| Formula | Symmetry | Method | Incompressibility [GPa] | measured |
|---|---|---|---|---|
| SrCu2Zn3 | Cmcm | DFT (r2SCAN) | 71 | - |
| Nb6FeAl | Pm-3 | DFT (r2SCAN) | 170 | - |
| In2Te3 | Imm2 | r²SCAN+rVV10 | 25 | - |
| InAl2N3 | Cmc21 | DFT (r2SCAN) | 184 | - |
| zinc-blende AlSb | - | r²SCAN+rVV10 | 57 | bulk modulus 58.2 GPa |
| TaFe2B2 | Pmc21 | DFT (r2SCAN) | 249 | - |
| Ni(ClO4)2 | R-3 | r²SCAN+U+rVV10 | 26 | - |
| Mn4Fe2Ga3 | I4/mmm | DFT (r2SCAN) | 99 | - |
| ordered Cd0.2Zn0.8Te0.8S0.2 | I-4 | DFT (r2SCAN) | 52 | - |
| NaV3O8 | P21/m | r²SCAN+U | 55 | - |
| Ba4CeO6 | R-3c | r²SCAN+rVV10 | 79 | - |
| Zr2BS MAX phase | - | r²SCAN+rVV10 | 151 | - |
| KRu2Sb2 | I4/mmm | r²SCAN+rVV10 | 49 | - |
| LaMg3Ag2 | P6/mmm | r²SCAN+rVV10 | 56 | - |
| Lu12Ta3MoO28 | P1 | DFT (r2SCAN) | 157 | - |
| Fe3Co4 | I4/mmm | DFT (r2SCAN) | 197 | - |